Simulation summary

Calculations on the (31-1) surface plane of monoclinic CoPr3C4 [C2/m] (spin-unpolarized) with r²SCAN yield a surface energy of 1.02 J/m².
Calculations on a neutral vacancy on the N sublattice in monoclinic Zr2LuN3 [C2/m] with r²SCAN yield a change of the net moment by a vacancy of 0.00 μB.
As measured, SrNb2O6 (P21/c) has a band gap of 4.18 eV (powder, UV-vis diffuse reflectance absorption edge). Calculations on monoclinic strontium metaniobate with HSE yield a theoretical least direct gap of 4.53 eV and a theoretical band gap with spin-orbit coupling of 4.53 eV.
Measurements on SiO2 (amorphous, fused silica) find a band gap of 9.0 eV (298 K). Calculations on SiO2 [I-42d] with DD-RSH-CAM yield a theoretical band gap of 11.26 eV.